First-principles data

Within GGA-PBE, Mg2AuIn (Pmm2) (+2% biaxial strain parallel to (010), zero out-of-plane strain) is found to have a D(E) averaged from about 0.2 eV below to about 0.2 eV above E_F of 0.347 states/eV per atom, an avg. Fermi velocity v_F of 9.844 10⁵ m/s and a half-trace of the in-plane stress tensor (compression negative) of 1.855 GPa.
Within LDA, ordered Zr0.5Ti0.5Se2 (I-4m2) (+4.5% biaxial strain parallel to (001), zero out-of-plane strain) is found to have an average nearest-neighbour interatomic distance of 2.548 angstrom, a shortest bond length from Zr to its first coordination sphere of 2.609 angstrom and a distance from Zr to its farthest first-shell neighbor of 2.689 angstrom.
TiO2 (P3_221) was studied in r2SCANh, where its calculated minimum direct band gap equals 4.885 eV. When TiO2 (anatase, I41/amd) is measured, the smallest direct gap is 3.5 eV.
ordered Mg0.5Cd0.5SnP2 (I-4) (ε_biax = +1% in the (001) plane) was studied in GGA-PBEsol, where its hole effective mass (harmonic mean over directions) equals 0.184 m_e, its strain energy equals 1.097 meV/atom and its half-trace of the in-plane stress tensor (compression negative) equals 0.733 GPa.
Within r²SCAN, η2-AlCu (ε_biax = +3% in the (001) plane) (remark: doubtful) is found to have a strain energy of 17.15 meV/atom.
Within rev-vdW-DF2, demicheleite-(I) (BiSI) is found to have a m_e* of 0.33 m_e.
Within rev-vdW-DF2, GeBi3SbS7 (P3m1) is found to have a mean atomic volume of 24.7 Å^3/atom.
β-Sn (I4_1/amd) (+2% biaxial strain parallel to (001), zero out-of-plane strain) was studied in PET-MAD-S 1.6 (machine-learned potential), where its lowest ω_opt(Γ) (< 0 if imaginary) equals 37.24 cm^-1.
BN (Fmm2) (ε_biax = -2.4% in the (010) plane) was studied in GFN1-xTB (tight binding), where its calculated E_gap equals 3.98 eV. In the lab, unstrained BN (hexagonal, P63/mmc) shows a band gap of 5.8 eV (298 K).
Within LDA, Ta2O5 (Cmmm) is found to have a hole effective mass (harmonic mean over directions) of 2.103 m_e.
HfSi (Cmmm) was studied in revPBE, where its D(E) averaged from about 0.2 eV below to about 0.2 eV above E_F equals 0.467 states/eV per atom and its avg. Fermi velocity v_F equals 4.994 10⁵ m/s.
Within GGA-PBEsol, Zr3Ag3Hg2 (Pmm2) (P = 2 GPa) is found to have a cell parameter a of 4.932 angstrom, a unit-cell parameter b of 5.844 angstrom, a lattice constant c of 5.303 angstrom, a calculated density of 10.85 g/cc, an average nearest-neighbour interatomic distance of 2.890 angstrom and a shortest bond length from Ag to its first coordination sphere of 2.838 angstrom.
ordered BaZr0.5Ti0.5O3 (Amm2) (ε_biax = -2% in the (100) plane) was studied in GGA-PBE, where its distance from Ba to its farthest first-shell neighbor equals 3.024 angstrom and its ε_zz (z normal to the (100) plane) equals 1.312 %.
ordered Sn0.1Si0.4Ge0.5 (I-4m2) (-0.5% [110] uniaxial strain) was studied in GGA-PBEsol, where its cell parameter a equals 3.987 angstrom, its lattice constant c equals 28.30 angstrom, its calculated density equals 4.387 g/cc, its average nearest-neighbour interatomic distance equals 2.427 angstrom, its shortest bond length from Sn to its first coordination sphere equals 2.580 angstrom and its distance from Sn to its farthest first-shell neighbor equals 2.580 angstrom.
GePb3C3Sn (Pm) (ε_biax = +1% in the (100) plane) was studied in GGA-PBEsol, where its D(E) averaged from about 0.2 eV below to about 0.2 eV above E_F equals 0.181 states/eV per atom, its strain energy equals 1.877 meV/atom and its half-trace of the in-plane stress tensor (compression negative) equals 1.555 GPa.
ordered Sn0.25Si0.25Ge0.5 (P3m1) was studied in GGA-PBE, where its mean atomic volume equals 25.9 Å^3/atom.
Within GGA-PBEsol, Cu2InGaO4 (C2/m) (+2% uniaxial strain along [001]) (remark: doubtful) is found to have a hole effective mass (harmonic mean over directions) of 2.344 m_e.
IrCu3Al8 (C2) was studied in GGA-PBEsol, where its D(E) averaged from about 0.4 eV below to about 0.4 eV above E_F equals 0.348 states/eV per atom.
Within SevenNet-l3i5 (machine-learned potential), In3Te2S (P-3m1) is found to have a bulk elastic modulus of 43 GPa.
Sn3CO8 (C2) was studied in SevenNet-0+D3(BJ) (machine-learned potential), where its mean atomic volume equals 12.7 Å^3/atom.
Within PET-OMAD-S (machine-learned potential), CsRbZrCl6 (F-43m) (remark: without LO-TO splitting) is found to have a highest-frequency Γ mode without LO–TO splitting of 316 cm^-1.
cubic BaZrO3 (Pm-3m) was studied in GGA-PBEsol (remark: without LO-TO splitting), where its highest-frequency Γ mode without LO–TO splitting equals 499 cm^-1. Measurements on BaZrO3 (Pm-3m) find a highest zone-centre phonon of 516 cm⁻¹ (cubic perovskite, single crystal, infrared reflectivity with Kramers-Kronig analysis).
LiLaTiO4 (P4/nmm) (-0.75% biaxial strain in the (001) plane) was studied in PBE+D3(BJ), where its mean atomic volume equals 12.1 Å^3/atom. In experiments on unstrained LiLaTiO4 (P4/nmm), the volume is 12.28 Å³/atom (diffraction).
cubic BaTiO3 (Pm-3m) was studied in SCAN, where its formation energy from the elements equals -3.44 eV atom⁻¹. In experiments on BaTiO3 (P4mm), the formation enthalpy is -1659.8 kJ/mol (298 K).